DFT results

According to r2SCAN+U, La2CuNiO6 in C2/m, #12 has a volume per atom of 11.4 Å3/atom.
According to GGA-PBE, Cs2HgSn in Cmcm has a volume per atom of 48.5 Å3/atom.
When SrH2 (Pnma) is measured, the volume is 14.93 Å³/atom (293 K, diffraction). According to r²SCAN, Ni2In-type SrH2 has a volume per atom of 13.9 Å3/atom.
At the r²SCAN level, Ag2AuIn5Bi in I-4m2, #119 shows a volume per atom of 24.9 Å3/atom.
At the r²SCAN level, KAgCaF6 in R-3 shows a volume per atom of 17.2 Å3/atom.
According to r²SCAN, LuCu2BS4 in I-42m has a volume per atom of 16.0 Å3/atom.
According to r2SCAN+rVV10, BaMnZnAs2 in P4/nmm, #129 has a volume per atom of 22.8 Å3/atom.
At the r2SCAN+rVV10 level, H5O2I in Cm, #8 shows a volume per atom of 12.8 Å3/atom.
At the r²SCAN level, K2LiYSb2 in P-4m2 shows a volume per atom of 34.3 Å3/atom.
At the r²SCAN level, NaAgSe in P63mc shows a volume per atom of 25.4 Å3/atom.
At the r²SCAN level, K2SnS3 in Cmc21 shows a volume per atom of 33.9 Å3/atom.
According to r2SCAN+rVV10, Cs2Hg3Te4 in Ibam, #72 has a volume per atom of 37.8 Å3/atom.
According to GGA-PBE, Cu3Au-type Mn3Ge has a volume per atom of 12.7 Å3/atom.
According to r2SCAN+rVV10, CsGeIBr2 in P4/mmm, #123 has a volume per atom of 35.6 Å3/atom.
According to r²SCAN, Gd2Ru3Os2Ga9 in I4mm, #107 has a volume per atom of 15.9 Å3/atom.
According to r2SCAN+U, Mn2PtReF12 in R-3, #148 has a volume per atom of 13.6 Å3/atom.